Computed values

O5Sn3V in P21/c / r2SCAN+U+rVV10 / density: 5.83 g/cm³ / energy above competing phases: 40 meV/atom
B18HfMnTi7 in P6mm / DFT-r2SCAN / formation energy: -1.0 eV/atom
ZnAlN in P63/mmc / DFT-r2SCAN / density: 4.65 g/cm³ / energy above competing phases: 328 meV/atom / cohesive energy: 4.04 eV/atom / states at Fermi level: 0.21 per eV per atom
MnP-type AsV in Pnma / DFT-PBEsol / density: 7.11 g/cm³ / energy above competing phases: -7 meV/atom / states at Fermi level: 0.46 per eV per atom [experimental value: density = 6.28 g/cm³]
Cu5Ir3 in P4/nmm / DFT-r2SCAN / density: 14.78 g/cm³ / energy above competing phases: 19 meV/atom / cohesive energy: 5.09 eV/atom / states at Fermi level: 0.51 per eV per atom
Fe3LuScV(10-13) slab in P63mc / DFT-r2SCAN / surface energy: 2.0 J/m2
F2RuS in P21 / r2SCAN+rVV10 / largest atomic moment: 1.07 μB / magnetisation: 0.00 T / lead of parallel spins over the best other order: -7.7 meV per magnetic atom
PuCmFe4 in F-43m / DFT-r2SCAN / shear modulus: 21 GPa / Young's modulus: 60 GPa
N2TiV in P4/mmm / DFT-r2SCAN / bulk modulus: 283 GPa
BaCrMoTe4 in Pnma / DFT-r2SCAN / magnetic moment: 0.0 μB/atom
GeMn3V2 in P-3m1 / DFT-r2SCAN / volume: 14 Å³/atom
BW4Y in P21/c / DFT-r2SCAN / magnetic moment: 0.0 μB/atom
H7LuMgTi in C2221 / r2SCAN+rVV10 / magnetic moment: 0.0 μB/atom
Fe8Mn in I4/mmm / DFT-r2SCAN / magnetic moment: 1.9 μB/atom
HgPt in C2/m / a Pourbaix diagram (r2SCAN, with tabulated energies of ions and oxides) / share of its atoms other than O and H that dissolve or leave as gas at pH 1 and 0.8 V: 0.00 % / volume of the solids with oxygen that it turns into at pH 1 and 0.8 V, over its own: 0.0 / driving force to decompose in water at pH 1 and 0.8 V: 0.07 eV per atom
O6RhSc3 in R3 / r2SCAN+rVV10 / density: 4.90 g/cm³ / energy above competing phases: 54 meV/atom / cohesive energy: 6.66 eV/atom
CoMn2S3 in Cmc21 / r2SCAN+rVV10 / largest atomic moment: 4.08 μB / magnetisation: 0.00 T / lead of parallel spins over the best other order: -212 meV per magnetic atom
BaMoO3 in P63/mmc / DFT-r2SCAN / formation energy: -2.6 eV/atom [experimental value: BaMoO3 (Pm-3m): formation enthalpy = -289 kcal/mol (298 K)]
Cu2F2O in C2/c / r2SCAN+U+rVV10 / volume: 11 Å³/atom
CoO6Pd2Zr in P1 / r2SCAN+U / volume: 11 Å³/atom
AsS3Sb(101) slab in P21/c / r2SCAN+rVV10 / surface energy: 0.2 J/m2
AsFTi2 in Cmmm / r2SCAN+U / largest atomic moment: 1.30 μB / magnetisation: 0.00 T / size of the spin polarisation at Fermi level: 0.00 % / lead of parallel spins over the best other order: -28.5 meV per magnetic atom
AlFe7(20-1) slab in C2/m / DFT-r2SCAN / surface energy: 2.6 J/m2
Ba2LaAg2 in C2/m / DFT-r2SCAN / formation energy: -0.2 eV/atom